When tetragonal BeCdGe₂P₄ [No. 82] is calculated with HSE06 hybrid DFT, the volume is 19.9 Å³ per atom.
We ran r2SCAN meta-GGA on trigonal Ag₆SF₂ [No. 162] and found that its volume is 16.1 Å³ per atom.
When D019 Fe3Sn [P63/mmc] is calculated with r2SCAN meta-GGA, the volume is 14.2 Å³ per atom. As measured, Fe3Sn (P63/mmc) has a volume of 13.98 Å³/atom (diffraction).
When TlTaW2Se6 [P-62m] is calculated with r2SCAN+rVV10, the volume is 24.7 Å³ per atom.
We ran r2SCAN meta-GGA on Ni2O3 [R-3c] and found that its volume is 8.9 Å³ per atom.
When PrNiIn4 [Cmcm] is calculated with r2SCAN meta-GGA, the volume is 22.6 Å³ per atom.
We ran r2SCAN+rVV10 on RbCdInSe3 [C2/c] and found that its volume is 31.4 Å³ per atom.
When monoclinic Y₂PtO₅ [No. 12] is calculated with GGA-PBEsol, the volume is 13.4 Å³ per atom.
We ran r2SCAN meta-GGA on tetragonal ditungsten boride [No. 87] (no spin) and found that its volume is 12.3 Å³ per atom. As measured, W2B (I4/mcm) has a volume of 12.26 Å³/atom (diffraction).
When hexagonal WRe₃ [No. 194] is calculated with r2SCAN meta-GGA, the volume is 15.0 Å³ per atom.
We ran r2SCAN meta-GGA on RbZn2Sb2 [C2/m] (no spin) and found that its volume is 29.8 Å³ per atom.
When LiInSn2 [P4/mmm] is calculated with r2SCAN meta-GGA, the volume is 24.1 Å³ per atom.